Nb5Si3 (I4/mcm) was studied in r2SCAN meta-GGA, where its length of lattice vector a equals 6.582 Å and its c-axis lattice parameter equals 11.873 Å. As measured, it has a = 6.56 Å (α, Cr5B3 type).

Within evGW0, rutile MgF2 (structure from r2SCAN relaxation) is found to have a computed minimum direct band gap of 13.12 eV. Experiment gives it a band gap of 12.2 eV.

Within OFR2, ZnTe (F-43m) is found to have a computed bandgap of 1.55 eV. As measured, it has a band gap of 2.3 eV (bulk).

Mo (Im-3m) was studied in HSE06 hybrid DFT, where its elastic modulus C33 equals 541 GPa, its elastic modulus C44 equals 123 GPa and its elastic modulus C66 equals 123 GPa. Experimentally, it has a C44 of 109.2 GPa (bcc, 298 K).

Within revPBE, Mn2BaP2 (I4/mmm) is found to have a length of lattice vector a of 4.001 Å and a c-axis lattice parameter of 13.002 Å. Measurements on it find a = 4.038, c = 13.065 Å (ThCr2Si2-type tetragonal, 300 K, powder XRD).

Within PBE+D3, L21 GaTiNi2 is found to have a length of lattice vector a of 5.819 Å. In experiments on it, a = 5.88 Å (diffraction).

Hf2La2O7 pyrochlore was studied in HSE06, corrected for spin-orbit coupling, where its computed bandgap equals 5.87 eV. Measurements on Hf2La2O7 (pyrochlore, Fd-3m) find an optical gap of 5.55 eV (film, indirect, annealed at 950 C, transmittance Tauc plot).

rocksalt TmTe (Fm-3m) (explicit 4f valence electrons) was studied in PBE+U (remark: without LO-TO splitting), where its highest-frequency Γ mode without LO–TO splitting equals 100 cm-1. When it is measured, the zone-centre TO phonon is 115 cm⁻¹ (IR reflectivity).

Nb2K3AsSe11 (Cc) (cell and ions relaxed in r2SCAN+rVV10) was studied in G0W0 from r2SCAN, plus r2SCAN's shift by spin-orbit coupling, where its computed bandgap equals 2.23 eV.

CaAl2Si2O7(OH)2·H2O (Cmcm) was studied in revTPSS, where its computed bandgap equals 5.37 eV.

NiSO4·H2O (C2/c) was studied in r2SCAN meta-GGA, where its local spin moment on Ni equals 1.70 μB.

helvite (Mn4Be3Si3O12S) was studied in RPBE, where its local spin moment on Mn equals 4.01 μB.

berthierite (FeSb2S4) (Pnma) was studied in revTPSS, where its total magnetic moment per atom equals 0.00 μB per atom.

B2 AlCo was studied in r2SCAN meta-GGA, where its local spin moment on Co equals 0.60 μB.

Within rVV10, InAgCs2Cl6 double perovskite (Fm-3m) is found to have a computed bandgap of 0.80 eV.

Within RPBE, NaAl11O17 (P63/mmc) is found to have a shear modulus (isotropic average) of 67.2 GPa, a polycrystalline elastic modulus E of 174 GPa, a Poisson coefficient ν in the isotropic approximation of 0.297, an elastic modulus C11 of 298 GPa, an elastic modulus C12 of 119 GPa and an elastic modulus C13 of 58.7 GPa. In experiments on NaAl11O17 (P63/mmc), the Young's modulus is 210 GPa (β-Al2O3), the Poisson's ratio is 0.25 (beta alumina, ceramic, nominal composition), the C11 is 338 GPa (beta alumina, single crystal, inelastic neutron scattering) and the C12 is 136 GPa (beta alumina, single crystal, optical interferometry).